Calculated properties

NiCs₂Br₅ [I4mm] by r²SCAN → stiffness matrix element C33 16.33 GPa, stiffness matrix element C44 7.25 GPa, largest on-site spin moment 0.907 μB, isotropic Poisson ratio (VRH) 0.285, longitudinal sound velocity vl (polycrystalline) 2.139 km s⁻¹, speed of sound (shear waves, polycrystal) 1.172 km s⁻¹
Sn2Se3 [R-3m] by rVV10 → stiffness matrix element C33 47.50 GPa, stiffness matrix element C44 3.30 GPa, isotropic Poisson ratio (VRH) 0.407
Zr₆N [P3̄1m] by GGA-PBEsol → stiffness matrix element C33 192.6 GPa, stiffness matrix element C44 43.85 GPa, isotropic Poisson ratio (VRH) 0.309, longitudinal sound velocity vl (polycrystalline) 5.223 km s⁻¹, speed of sound (shear waves, polycrystal) 2.747 km s⁻¹, Debye temperature from elastic constants 337.4 K
WMoTa₂C₃ [R3m] by GGA-PBEsol → stiffness matrix element C33 514.0 GPa, stiffness matrix element C44 132.7 GPa, isotropic Poisson ratio (VRH) 0.291, longitudinal sound velocity vl (polycrystalline) 6.098 km s⁻¹, speed of sound (shear waves, polycrystal) 3.309 km s⁻¹, Debye temperature from elastic constants 485.8 K
Sn₃NbS₈ [P3̄m1] by rVV10 → stiffness matrix element C33 34.65 GPa, stiffness matrix element C44 8.29 GPa, highest phonon frequency at q = 0 for the cell used in the calculation 321.5 cm⁻¹, isotropic Poisson ratio (VRH) 0.289
NbV₄ [R3̄m] by GGA-PBEsol → stiffness matrix element C33 214.4 GPa, stiffness matrix element C44 50.27 GPa, direction-averaged Drude plasma frequency 6.333 eV, ħω_p,ab 6.247 eV, bulk resistivity × MFP, directional mean 4.701 10⁻¹⁶ Ω m², ρ0λ within the basal plane 4.718 10⁻¹⁶ Ω m²
PCl₃ [P6₃] by PBEsol+D3(BJ) → stiffness matrix element C33 11.08 GPa, stiffness matrix element C44 7.44 GPa, isotropic Poisson ratio (VRH) 0.293
AlIn₃N₃Sb [P3m1] by HISS → stiffness matrix element C33 185.7 GPa, stiffness matrix element C44 37.74 GPa, isotropic Poisson ratio (VRH) 0.337, longitudinal sound velocity vl (polycrystalline) 5.152 km s⁻¹, speed of sound (shear waves, polycrystal) 2.552 km s⁻¹, Debye temperature from elastic constants 327.0 K
ZnRh₄La₂Ge₃ [P4̄m2] by GGA-PBEsol → stiffness matrix element C33 180.2 GPa, stiffness matrix element C44 44.71 GPa, isotropic Poisson ratio (VRH) 0.384, longitudinal sound velocity vl (polycrystalline) 4.601 km s⁻¹, speed of sound (shear waves, polycrystal) 2.001 km s⁻¹, Debye temperature from elastic constants 256.2 K
Nb₄SeS₃ [P6̄m2] by GGA-PBEsol → stiffness matrix element C33 366.8 GPa, stiffness matrix element C44 124.3 GPa, highest phonon frequency at q = 0 for the cell used in the calculation 379.5 cm⁻¹, enthalpy of mixing ΔH_mix from the P6̄m2 end members NbS and NbSe -2.567 meV atom⁻¹, isotropic Poisson ratio (VRH) 0.270, longitudinal sound velocity vl (polycrystalline) 6.628 km s⁻¹
VCs₂OF₅ [I4mm] by GGA-PBEsol → stiffness matrix element C33 24.02 GPa, stiffness matrix element C44 6.34 GPa, isotropic Poisson ratio (VRH) 0.333, longitudinal sound velocity vl (polycrystalline) 2.498 km s⁻¹, speed of sound (shear waves, polycrystal) 1.249 km s⁻¹, Debye temperature from elastic constants 154.1 K
Cu₉Au₂Ga [P3̄m1] by GGA-PBEsol → stiffness matrix element C33 255.6 GPa, stiffness matrix element C44 42.31 GPa, isotropic Poisson ratio (VRH) 0.369, longitudinal sound velocity vl (polycrystalline) 4.464 km s⁻¹, speed of sound (shear waves, polycrystal) 2.034 km s⁻¹, Debye temperature from elastic constants 293.4 K
NbCaNO₂ [P4mm] by r²SCAN → stiffness matrix element C33 89.10 GPa, stiffness matrix element C44 40.30 GPa, isotropic Poisson ratio (VRH) 0.295, longitudinal sound velocity vl (polycrystalline) 6.225 km s⁻¹, speed of sound (shear waves, polycrystal) 3.359 km s⁻¹, Debye temperature from elastic constants 466.4 K
TiBe₅ [P6/mmm] by GGA-PBEsol → stiffness matrix element C33 302.1 GPa, stiffness matrix element C44 169.0 GPa, isotropic Poisson ratio (VRH) 0.110, longitudinal sound velocity vl (polycrystalline) 10.62 km s⁻¹, speed of sound (shear waves, polycrystal) 7.028 km s⁻¹, Debye temperature from elastic constants 1090 K
Al₆PdLu₂ [P3̄m1] by GGA-PBEsol → stiffness matrix element C33 124.0 GPa, stiffness matrix element C44 31.68 GPa, isotropic Poisson ratio (VRH) 0.314, longitudinal sound velocity vl (polycrystalline) 4.810 km s⁻¹, speed of sound (shear waves, polycrystal) 2.507 km s⁻¹, Debye temperature from elastic constants 318.4 K
Al₃NiNb₂ [P6₃/mmc] by HSE → stiffness matrix element C33 335.3 GPa, stiffness matrix element C44 119.5 GPa, isotropic Poisson ratio (VRH) 0.213, longitudinal sound velocity vl (polycrystalline) 7.354 km s⁻¹, speed of sound (shear waves, polycrystal) 4.443 km s⁻¹, Debye temperature from elastic constants 597.0 K
TiRhGe [P-62m] by GGA-PBEsol → stiffness matrix element C33 245.5 GPa, stiffness matrix element C44 80.13 GPa, isotropic Poisson ratio (VRH) 0.335, longitudinal sound velocity vl (polycrystalline) 5.888 km s⁻¹, speed of sound (shear waves, polycrystal) 2.934 km s⁻¹, Debye temperature from elastic constants 399.1 K
OsKF₆ [R3̄m] by HSE12 → stiffness matrix element C33 22.98 GPa, stiffness matrix element C44 5.98 GPa, largest on-site spin moment 1.747 μB, isotropic Poisson ratio (VRH) 0.374, longitudinal sound velocity vl (polycrystalline) 2.156 km s⁻¹, speed of sound (shear waves, polycrystal) 0.969 km s⁻¹
α-quartz SiO₂ [P3₂21], at 4.5 GPa by GGA-PBEsol → stiffness matrix element C33 142.1 GPa, stiffness matrix element C44 56.14 GPa, isotropic Poisson ratio (VRH) 0.203, longitudinal sound velocity vl (polycrystalline) 6.219 km s⁻¹, speed of sound (shear waves, polycrystal) 3.796 km s⁻¹, Debye temperature from elastic constants 551.7 K; vs observed: SiO2 (P3121) at ambient pressure: transverse speed of sound = 4.09 km/s (295 K, Voigt-Reuss-Hill average of measured elastic constants); SiO2 (quartz, P3121) at ambient pressure: Poisson's ratio = 0.08 (isotropic mean value for mineral), longitudinal speed of sound = 5970 m/s, or 5.97 km/s (mean over crystal orientations); SiO2 (α, P3121) at ambient pressure: Debye temperature = 572 K (calorimetric, from low-temperature specific heat); SiO2 (α-quartz, P3121) at ambient pressure: C33 = 107.2 GPa (298 K, constant electric field), C44 = 58 GPa (single crystal, approximately constant field)
Al₃CuAuNiZr₃ [P6̄] by GGA-PBEsol → stiffness matrix element C33 193.0 GPa, stiffness matrix element C44 106.3 GPa, isotropic Poisson ratio (VRH) 0.282, longitudinal sound velocity vl (polycrystalline) 5.660 km s⁻¹, speed of sound (shear waves, polycrystal) 3.116 km s⁻¹, Debye temperature from elastic constants 404.9 K
Mo₅Zr [P4/mmm] by r²SCAN → stiffness matrix element C33 360.8 GPa, stiffness matrix element C44 78.74 GPa, isotropic Poisson ratio (VRH) 0.309, longitudinal sound velocity vl (polycrystalline) 6.068 km s⁻¹, speed of sound (shear waves, polycrystal) 3.188 km s⁻¹, Debye temperature from elastic constants 416.4 K
CaIr₂SiPb [I4mm] by HSE12s → stiffness matrix element C33 129.2 GPa, stiffness matrix element C44 54.63 GPa, isotropic Poisson ratio (VRH) 0.247, longitudinal sound velocity vl (polycrystalline) 4.112 km s⁻¹, speed of sound (shear waves, polycrystal) 2.383 km s⁻¹, Debye temperature from elastic constants 292.2 K
AlIr₂TaSr [I4̄m2] by GGA-PBEsol → stiffness matrix element C33 199.3 GPa, stiffness matrix element C44 39.14 GPa, direction-averaged Drude plasma frequency 3.325 eV, ħω_p,ab 3.390 eV, intraband plasma energy for polarisation parallel to the c axis 3.190 eV, bulk resistivity × MFP, directional mean 16.39 10⁻¹⁶ Ω m²
CdCsP [P6̄m2] by GGA-PBEsol → stiffness matrix element C33 44.05 GPa, stiffness matrix element C44 12.35 GPa, isotropic Poisson ratio (VRH) 0.251, longitudinal sound velocity vl (polycrystalline) 3.443 km s⁻¹, speed of sound (shear waves, polycrystal) 1.986 km s⁻¹, Debye temperature from elastic constants 207.8 K